Calculated properties

Task: estimate the SevenNet-0 (machine-learned potential) result for LaZnSn2 (space group P4/nmm) (on the lattice of YZnSn2).
Answer: softest optical mode frequency at q = 0 (negative if unstable) 31.76 cm-1

Task: estimate the DFT-PBEsol result for Mn2FeNi (space group Pmm2) (at 4 GPa) (remark: without LO-TO splitting).
Answer: highest-frequency Γ mode without LO–TO splitting 345 cm-1

Task: estimate the DFT-HSE06 result for cubic intermetallic MgTiRhTl (space group F-43m).
Answer: calculated band gap E<sub>g</sub> 0.73 eV

Task: estimate the HISS result for tetragonal titanium aluminum antimonide (Ti<sub>2</sub>AlSb<sub>3</sub>) (space group P-4m2).
Answer: DOS within ~0.2 eV of E<sub>F</sub> 0.352 states/eV per atom

Task: estimate the DFT-PBEsol result for La4SnSe3 (space group I4/mmm) (-0.8% uniaxial strain along [100]).
Answer: average volume per atom 28.9 A^3/atom

Q: What does HISS give for SrMgCu (space group P4/nmm)?
A: The DOS within ~0.2 eV of E<sub>F</sub> is 0.643 states/eV per atom.

Q: What does DFT-r2SCAN give for monoclinic lanthanum gold selenide (LaAuSe<sub>2</sub>) (space group C2/m) ((001) in-plane biaxial strain of -3%, no out-of-plane cell relaxation)?
A: The strain-induced change in total energy is 17.96 meV/atom and the mean in-plane stress σ<sub>∥</sub> (positive = tensile) is -3.338 GPa.

Task: estimate the rVV10 result for rhombohedral SiBr<sub>3</sub> (hexabromodisilane) (space group R-3) (under an applied pressure of 1 GPa) (remark: without LO-TO splitting).
Answer: highest-frequency Γ mode without LO–TO splitting 536 cm-1

Task: estimate the DD-RSH-CAM result for rhombohedral SrMg<sub>2</sub>TeO<sub>6</sub> (space group R-3).
Answer: calculated minimum direct energy gap 7.293 eV

Q: What does r2SCAN+SOC give for orthorhombic BaSbAs (space group Amm2)?
A: The formation enthalpy is -0.95 eV atom⁻¹.

Task: estimate the DFT-PBEsol result for monoclinic sodium magnesium bismuth oxide (Na<sub>3</sub>Mg<sub>2</sub>BiO<sub>6</sub>) (space group C2/m).
Answer: modulus of rigidity (Hill average) 63.14 GPa, VRH Young's modulus 154.4 GPa, VRH Poisson's ratio 0.222, v<sub>L</sub> (polycrystal) 5.923 km/s and S-wave velocity of the polycrystalline material 3.539 km/s

Task: estimate the DFT-HSE06 result for TiAu2Cu (space group P4/mmm).
Answer: magnetization M 0.27 Bohr magnetons per atom

Task: estimate the DFT-HSE06 result for hexagonal intermetallic SrMgAl<sub>4</sub> (space group P6/mmm).
Answer: formation enthalpy -0.15 eV atom⁻¹

Q: What does AM05 give for rhombohedral cadmium zinc tin oxide (CdZn<sub>3</sub>Sn<sub>2</sub>O<sub>8</sub>) (space group R-3m)?
A: The hole effective mass (harmonic mean over directions) is 1.470 m0.

Task: estimate the PET-OMat-S (machine-learned potential) result for rhombohedral lithium sodium indium chloride (Li<sub>2</sub>NaInCl<sub>6</sub>) (space group R3) ((10-10) in-plane biaxial strain of -0.8%).
Answer: average volume per atom 22.7 A^3/atom

Q: What does vdW-DF-cx give for tetragonal intermetallic Sc<sub>2</sub>RuNi (space group P4/mmm) (remark: doubtful)?
A: The mean Fermi speed is 3.867 10⁵ m/s.

Task: estimate the rev-vdW-DF2 result for Co2Al2PbSi (space group Imma).
Answer: formation enthalpy -0.14 eV atom⁻¹

Task: estimate the TM result for cubic iron tantalum fluoride (FeTaF<sub>6</sub>) (space group Fm-3m) (under uniaxial strain of +1% in the [001] direction).
Answer: magnetization M 0.38 Bohr magnetons per atom

Q: What does MGGAC give for orthorhombic Ga<sub>2</sub>Al<sub>3</sub>P<sub>3</sub>As<sub>2</sub> (space group Imm2)?
A: The hole effective mass (harmonic mean over directions) is 0.325 m0.

Task: estimate the DFT-r2SCAN result for trigonal Ti<sub>2</sub>CN<sub>4</sub> (space group P-3m1).
Answer: Debye temperature Θ<sub>D</sub> from the average sound velocity 429.7 K

Q: What does evGW@r2SCAN give for monoclinic ordered Cd<sub>0.25</sub>Zn<sub>0.75</sub>Se (space group Pm) (same cell size and shape as MgZn<sub>3</sub>Se<sub>4</sub>)?
A: The calculated band gap E<sub>g</sub> is 2.63 eV.
In the lab, Cd0.25Zn0.75Se (alloy, F-43m) shows a band gap of 2.46 eV (film, 15 K, photoluminescence).

Q: What does DFT-HSE06 give for monoclinic Ag<sub>2</sub>Ga<sub>2</sub>S<sub>3</sub>Te (space group C2) ((001) in-plane biaxial strain of -1.5%)?
A: The softest optical mode frequency at q = 0 (negative if unstable) is 30.39 cm-1.

Q: What does DFT (LDA) give for cubic intermetallic ScIrSn (space group F-43m)?
A: The elastic modulus C<sub>44</sub> is 32.97 GPa, the VRH Poisson's ratio is 0.372, the v<sub>L</sub> (polycrystal) is 4.409 km/s, the S-wave velocity of the polycrystalline material is 1.993 km/s and the Debye temperature Θ<sub>D</sub> from the average sound velocity is 245.3 K.

Q: What does DFT-PBEsol give for trigonal Ge<sub>6</sub>SiC (space group P3m1) ((0001) in-plane biaxial strain of -1.5%)?
A: The softest optical mode frequency at q = 0 (negative if unstable) is 49.85 cm-1.